Simulation summary

r2SCAN0 gives Ta substituting for Mg in geikielite (MgTiO3) (space group R-3) (1 in 14) a calculated width of the largest electronic gap close to E_F of 3.623 eV, a calculated occupied-unoccupied gap of 2.385 eV, a net μ_spin per cell of 3 Bohr magnetons and a largest on-site spin moment of 0.682 Bohr magnetons. Experimentally, undoped MgTiO3 (geikielite, R-3) has a band gap of 3.7 eV. DD-r2SCANH predicts that Mg2Zn2Se3Te (space group Cm) has a calculated width of the largest electronic gap close to E_F of 2.863 eV and a calculated occupied-unoccupied gap of 2.863 eV. MS0 predicts that Cu(Zn) in Cd2Zn2S3Se (space group No. 42) (25% Cu) has a calculated width of the largest electronic gap close to E_F of 1.490 eV and a calculated occupied-unoccupied gap of 0.000 eV. HSE06 predicts that stannite Cu2ZnSiTe4 (space group I-42m) has a calculated width of the largest electronic gap close to E_F of 1.154 eV and a calculated occupied-unoccupied gap of 1.154 eV. In the lab, it shows a band gap of 1.47 eV (tetragonal). HSE06 predicts that Ir(Lu) in LuTaO4 (lutetium tantalate) (space group No. 13) (1 in 4) has a calculated width of the largest electronic gap close to E_F of 3.471 eV and a calculated occupied-unoccupied gap of 3.471 eV. r2SCAN+D3(BJ) gives a neutral S vacancy (site 2 of 4) in CsVP2S7 (space group C2) (33-atom cell) a calculated width of the largest electronic gap close to E_F of 0.669 eV and a calculated occupied-unoccupied gap of 0.669 eV. r2SCAN+D3(BJ)-ATM predicts that LuAlO3 (LuAP) (space group No. 74) has a calculated width of the largest electronic gap close to E_F of 5.226 eV and a calculated occupied-unoccupied gap of 5.226 eV. r2SCAN+D3(BJ)-ATM predicts that Ba2WO5 (space group No. 62) has a calculated width of the largest electronic gap close to E_F of 3.260 eV and a calculated occupied-unoccupied gap of 3.260 eV. Measurements on it find a band gap of 3.9 eV (powder, UV-vis diffuse reflectance). PBEsol predicts that a 2D sheet of LaFI2 has a calculated width of the largest electronic gap close to E_F of 2.613 eV and a calculated occupied-unoccupied gap of 2.613 eV. vdW-DF3-opt1 gives beta-TaNO (space group No. 14) a calculated width of the largest electronic gap close to E_F of 1.898 eV and a calculated occupied-unoccupied gap of 1.898 eV. As measured, it has a band gap of 2.5 eV. r2SCAN0 predicts that ZrPt2S2Se4 (space group No. 8) has a calculated width of the largest electronic gap close to E_F of 1.938 eV and a calculated occupied-unoccupied gap of 1.938 eV. HSE06 gives Hf(Y) (6-fold site) in MgY2O4 (space group No. 74) (1 in 8) a calculated width of the largest electronic gap close to E_F of 4.949 eV and a calculated occupied-unoccupied gap of 0.000 eV.